At the DFT-r2SCAN level, Li4IrN2 [P6_3/mmc] shows a theoretical electronic band gap of 0.0 eV.
Measurements on ScNbO4 (monoclinic wolframite-type, P2/c) find a band gap of 4.8 eV (powder, UV-vis diffuse reflectance). According to DFT-HSE06, ScNbO4 [I-4m2] has a theoretical electronic band gap of 3.5 eV.
Measurements on Ti2InN (P63/mmc) find a band gap of 0 eV (Cr2AlC type, a metal, no gap). According to DFT-PBEsol, Ti2InN [P6_3/mmc] has a theoretical electronic band gap of 0.0 eV.
When W0.5Mo0.5Se2 (monolayer, P63/mmc) is measured, the optical gap is 1.65 eV (monolayer, 12 K, photoluminescence). According to DFT-HSE06, ordered W0.5Mo0.5Se2 [P-6m2] has a theoretical electronic band gap of 1.4 eV.
When ZnTe (F-43m) is measured, the band gap is 2.26 eV. According to DFT-HSE06, ZnTe has a theoretical electronic band gap of 2.3 eV.
At the DFT-HSE06 level, LiBa2AgB2S6 [P21/c] shows a theoretical electronic band gap of 3.5 eV.
According to DFT-r2SCAN, β-Y2Si2O7 [C2/m] has a theoretical electronic band gap of 5.5 eV.
Experiment gives GaN (P63mc) a band gap of 3.39 eV (bulk). According to evGW0, GaN has a theoretical electronic band gap of 3.6 eV.